DFT-LDA run on Ba2OS (space group R-3m, No. 166) finished: volume = 25 Å³ per atom
GGA-PBEsol run on H2ZnSO5 (space group P-1, No. 2) finished: volume = 10 Å³ per atom [experimental value: H2ZnSO5 (C2/c): volume 9.83 Å³/atom (diffraction)]
GGA-PBE run on Ba2BiTaO6 (space group P4/mmm) finished: volume = 16 Å³ per atom
GGA-PBE run on NiPtAsI (space group P3m1) finished: volume = 20 Å³ per atom
GGA-PBE run on TlCsF3 (space group Fm-3m, No. 225) finished: volume = 23 Å³ per atom
GGA-PBE run on hexagonal close-packed tantalum finished: volume = 19 Å³ per atom [experimental value: Ta (P-421m): volume 18.44 Å³/atom (295 K, diffraction)]
GGA-PBEsol run on MoP (space group P4/nmm) finished: volume = 14 Å³ per atom [experimental value: MoP (P-6m2): volume 14.35 Å³/atom (diffraction)]
SevenNet-l3i5 (machine-learned potential) run on AlGa6P2As5 (space group Cm, No. 8), ε_[100] = -0.5%, uniaxial finished: volume = 23 Å³ per atom
SevenNet-l3i5 (machine-learned potential) run on LuScTa2O8 (space group P2) finished: volume = 12 Å³ per atom
GGA-PBE run on Mg2GeSiO6 (space group Cc, No. 9) finished: volume = 12 Å³ per atom
GGA-PBE run on W2CrB2 (space group Pnnm) finished: volume = 11 Å³ per atom
PET-OMat-S (machine-learned potential) run on Al2YSi2 (space group P-3m1, No. 164) finished: volume = 20 Å³ per atom [experimental value: volume 20.06 Å³/atom (diffraction)]
PET-OMAD-S (machine-learned potential) run on ordered AlP0.2As0.8 (space group R3m, No. 160) finished: volume = 22 Å³ per atom
PET-OMAD-S (machine-learned potential) run on RbYS2 (space group R-3m) finished: volume = 26 Å³ per atom [experimental value: volume 26.95 Å³/atom (302 K, diffraction)]
GGA-PBEsol run on Pt3ZrSi3Ge (space group Pm, No. 6), at 12 GPa finished: volume = 15 Å³ per atom
PET-OMAD-S (machine-learned potential) run on alpha-Ta5Si3 (space group I4/mcm), +0.8% biaxial strain in the (001) plane finished: volume = 16 Å³ per atom [experimental value: unstrained Ta5Si3 (I4/mcm): volume 15.44 Å³/atom (diffraction)]
GGA-PBE run on PtTi3Si4 (space group P2_1/m, No. 11), ε_[100] = +2.4%, uniaxial finished: volume = 15 Å³ per atom
PET-OMat-S (machine-learned potential) run on 3C-SiC (space group F-43m), +1.5% biaxial strain in the (001) plane finished: volume = 11 Å³ per atom [experimental value: unstrained SiC (F-43m): volume 10.35 Å³/atom (diffraction)]
GGA-PBE run on MoW2Nb (space group Pmmm, No. 47) finished: volume = 16 Å³ per atom
GGA-PBE run on CoRuSi4 (space group P4/mmm, No. 123) finished: volume = 14 Å³ per atom
r2SCAN+D3(BJ) run on HfSSe (space group R3m), -2.4% uniaxial strain along [1-100] finished: volume = 23 Å³ per atom
GGA-PBEsol run on β-silver telluride, -4.5% (010) biaxial strain finished: volume = 21 Å³ per atom [experimental value: unstrained Ag2Te (P21/c): volume 22.61 Å³/atom (diffraction)]
EAM (force field) run on AgCu2Al (space group R3m) finished: volume = 15 Å³ per atom
PW91 run on ordered Zr0.5Hf0.5O2 (space group P-4m2, No. 115), at 12 GPa finished: volume = 11 Å³ per atom
PET-OMat-S (machine-learned potential) run on TiNb4CN4 (space group R3m, No. 160) finished: volume = 11 Å³ per atom
MACE-MPA-0 (machine-learned potential) run on double perovskite MoZnBa2O6, -2.25% (001) biaxial strain finished: volume = 14 Å³ per atom
GGA-PBE run on SnZrMn2O6 (space group R3, No. 146) finished: volume = 12 Å³ per atom
SevenNet-l3i5+D3(BJ) (machine-learned potential) run on HfSn2SiO8 (space group Cmm2), -1.5% uniaxial strain along [010] finished: volume = 11 Å³ per atom
PET-MAD-S 1.6 (machine-learned potential) run on Cd5ZnTe6 (space group P31m, No. 157) finished: volume = 34 Å³ per atom
GGA-PBE run on Mg2KRbF6 (space group Fm-3m, No. 225) finished: volume = 14 Å³ per atom
DFT-LDA run on zinc-blende InAs (space group F-43m) finished: volume = 27 Å³ per atom [experimental value: volume 27.79 Å³/atom (diffraction)]
optB88-vdW run on WC-type MoN (space group P-6m2) finished: volume = 10 Å³ per atom [experimental value: MoN (P63mc): volume 10.01 Å³/atom (diffraction)]